Within DFT-PBEsol, Ir substituting for Ga in hexagonal InGaO3 (P63/mmc) (1 in 6) (remark: doubtful: the moment doesn't fit the electron count, so bands are partly filled on this k-mesh) is found to have a computed widest gap near the Fermi level of 0.221 eV and a computed gap between filled and empty levels of 0.000 eV. Experimentally, undoped InGaO3 (β-Ga2O3 type, C2/m) has a band gap of 3.3 eV (approximate).
Within HSE06+D3(BJ), a P dopant on a Se site (site 2 of 2) in Se2 Zr1 (P6₃/mmc) (1 in 24) is found to have a computed widest gap near the Fermi level of 0.733 eV and a computed gap between filled and empty levels of 0.000 eV. As measured, undoped Se2 Zr1 (P-3m1) has a band gap of 1.12 eV (single crystal, optical absorption).
A neutral Cu vacancy in Cu1 O5 Ti2 (C2/c) (32-atom cell) was studied in DFT-HSE06, where its computed widest gap near the Fermi level equals 0.759 eV, its computed gap between filled and empty levels equals 0.406 eV, its net spin moment of the cell equals 1 μB and its largest spin moment on one atom equals 0.982 μB.
Within DFT-HSE06, CuInSiTe4 (I-4) is found to have a computed widest gap near the Fermi level of 1.829 eV and a computed gap between filled and empty levels of 1.829 eV.
A Br dopant on a S site (site 3 of 4) in Hf1 S2 Se2 Zr1 (P3m1) (1 in 12) was studied in mBEEF (remark: doubtful: the moment doesn't fit the electron count, so bands are partly filled on this k-mesh), where its computed widest gap near the Fermi level equals 0.753 eV and its computed gap between filled and empty levels equals 0.000 eV.
Within DFT-HSE06, a Mo dopant on a Nb site in Li1 Nb1 O2 (R3m) (1 in 13) is found to have a computed widest gap near the Fermi level of 1.610 eV, a computed gap between filled and empty levels of 0.593 eV, a net spin moment of the cell of 1 μB and a largest spin moment on one atom of 0.424 μB.
Within DD-RSH-CAM, a Mg dopant on a Be site in Be1 P2 (P4₁2₁2) (1 in 16) is found to have a computed widest gap near the Fermi level of 1.860 eV and a computed gap between filled and empty levels of 1.860 eV.
Within DFT-HSE06, CsClF2 (C2/m) is found to have a computed widest gap near the Fermi level of 5.668 eV and a computed gap between filled and empty levels of 5.668 eV.
Within DFT-PBEsol, a P dopant on an O site (site 2 of 3) in thortveitite-type Sc₂Ge₂O₇ (1 in 21) (remark: doubtful) is found to have a computed widest gap near the Fermi level of 1.778 eV.
Bi1 K3 O4 (P-1) was studied in TM (remark: doubtful), where its computed widest gap near the Fermi level equals 1.628 eV.
Within DFT-HSE06, a Ru dopant on a Sc site in scheelite-type ScVO₄ (1 in 10) is found to have a computed widest gap near the Fermi level of 2.142 eV, a computed gap between filled and empty levels of 2.142 eV, a net spin moment of the cell of 1 μB and a largest spin moment on one atom of 0.731 μB. When undoped ScVO4 (I41/amd) is measured, the optical gap is 3.49 eV (77 K, lowest band of the luminescence excitation spectrum).
S substituting for O (site 2 of 3) in Mg2CdSn3O6 (P1) (1 in 12) was studied in MGGAC, where its computed widest gap near the Fermi level equals 2.221 eV and its computed gap between filled and empty levels equals 2.221 eV.
A Nb dopant on a Ti site in Cs2 P2 Ti1 (Ibam) (1 in 6) was studied in DFT-HSE06, where its computed widest gap near the Fermi level equals 0.501 eV, its computed gap between filled and empty levels equals 0.501 eV, its net spin moment of the cell equals 1 μB and its largest spin moment on one atom equals 0.324 μB.
A Ge dopant on a S site (site 2 of 2) in S3 Sc2 (Fddd) (1 in 24) was studied in DFT-HSE06, where its computed widest gap near the Fermi level equals 0.878 eV, its computed gap between filled and empty levels equals 0.878 eV, its net spin moment of the cell equals 2 μB and its largest spin moment on one atom equals 0.718 μB. Experimentally, undoped S3 Sc2 (Fddd) has a band gap of 2.53 eV (powder, diffuse reflection spectroscopy).
A Sb dopant on a Nb site in Ba1 Nb1 O3 (P6₃/mmc) (1 in 8) was studied in DFT-r2SCAN, where its computed widest gap near the Fermi level equals 1.109 eV and its computed gap between filled and empty levels equals 0.278 eV.
Au3 Fr1 Se2 (P-3m1) was studied in DFT-PBEsol, where its computed widest gap near the Fermi level equals 1.618 eV and its computed gap between filled and empty levels equals 1.618 eV.
Within DD-RSH-CAM, a neutral As vacancy in CsH₆AsC₂Se₂ (C2/c) (48-atom cell) is found to have a computed widest gap near the Fermi level of 3.108 eV, a computed gap between filled and empty levels of 3.108 eV, a net spin moment of the cell of 1 μB and a largest spin moment on one atom of 0.210 μB.
Within DFT-HSE06, a N dopant on a Se site (4-fold site) in Cs1 Se3 Y1 Zn1 (Cmcm) (1 in 18) (remark: doubtful: the moment doesn't fit the electron count, so bands are partly filled on this k-mesh) is found to have a computed widest gap near the Fermi level of 2.900 eV, a computed gap between filled and empty levels of 0.000 eV, a net spin moment of the cell of 0.749 μB and a largest spin moment on one atom of 0.129 μB. As measured, undoped Cs1 Se3 Y1 Zn1 (orthorhombic, Cmcm) has a band gap of 2.29 eV (single crystal, (001) face).
Within DD-r2SCANH, Ca substituting for Na in CsNaPH (P3m1) (1 in 9) is found to have a computed widest gap near the Fermi level of 1.227 eV, a computed gap between filled and empty levels of 1.020 eV and a net spin moment of the cell of 1 μB.
Be1 Te8 Zn7 (Amm2) was studied in DFT-HSE06, where its computed widest gap near the Fermi level equals 2.475 eV and its computed gap between filled and empty levels equals 2.475 eV.
A neutral P vacancy (3-fold site) in Ca1 P4 (P2₁/c) (30-atom cell) was studied in DFT-HSE06, where its computed widest gap near the Fermi level equals 0.932 eV, its computed gap between filled and empty levels equals 0.932 eV, its net spin moment of the cell equals 1 μB and its largest spin moment on one atom equals 0.264 μB.
Within r2SCAN+rVV10, a Hf dopant on a Bi site in Bi1 I1 Mn1 Se2 (C2/m) (1 in 6) (remark: not the ground state) is found to have a computed widest gap near the Fermi level of 1.042 eV and a computed gap between filled and empty levels of 0.078 eV.
beta-As₂Te₃ was studied in HSE06+D3(BJ), where its computed widest gap near the Fermi level equals 0.522 eV and its computed gap between filled and empty levels equals 0.522 eV. Experiment gives As2Te3 (amorphous) an optical gap of 0.83 eV (300 K, liquid quenched).
Within r2SCAN+rVV10, a Sn dopant on an Al site (site 2 of 5) in Al5 As3 Ga1 Sb3 (Pm) (1 in 20) is found to have a computed widest gap near the Fermi level of 0.980 eV and a computed gap between filled and empty levels of 0.000 eV.
An As dopant on an O site (4-fold site) in orthorhombic CaZrO₃ (1 in 24) was studied in DFT-PBEsol, where its computed widest gap near the Fermi level equals 1.866 eV and its computed gap between filled and empty levels equals 0.517 eV.
A neutral H vacancy in Ba2 H2 Se1 (P-3m1) (30-atom cell) was studied in r2SCANh, where its computed widest gap near the Fermi level equals 2.206 eV, its computed gap between filled and empty levels equals 0.565 eV, its net spin moment of the cell equals 1 μB and its largest spin moment on one atom equals 0.026 μB.
Within DFT-r2SCAN, a Ce dopant on a Sr site in cubic perovskite SrSiO₃ (1 in 8) is found to have a computed widest gap near the Fermi level of 3.439 eV and a computed gap between filled and empty levels of 0.000 eV.
Within DFT-PBEsol, a neutral In vacancy (site 1 of 4) in Al1 Ga3 In4 P8 (Pm) (32-atom cell) (remark: doubtful) is found to have a computed widest gap near the Fermi level of 0.732 eV.
Within DFT-PBEsol, a neutral O vacancy (site 1 of 4) in ScInGe2O7 (C2) (33-atom cell) is found to have a computed widest gap near the Fermi level of 2.254 eV and a computed gap between filled and empty levels of 2.254 eV.
Within r2SCANh, Ba1 Pb2 S3 (P-3m1) is found to have a computed widest gap near the Fermi level of 1.993 eV and a computed gap between filled and empty levels of 1.993 eV.
Within r2SCAN+SOC, Te substituting for P (site 3 of 7) in Ga6AlP7 (R3m) (1 in 21) is found to have a computed widest gap near the Fermi level of 1.688 eV and a computed gap between filled and empty levels of 0.000 eV.
Within DD-RSH-CAM, a W dopant on a Ge site in Gd2 Ge1 O5 (P2₁/c) (1 in 4) (remark: doubtful) is found to have a computed widest gap near the Fermi level of 3.139 eV.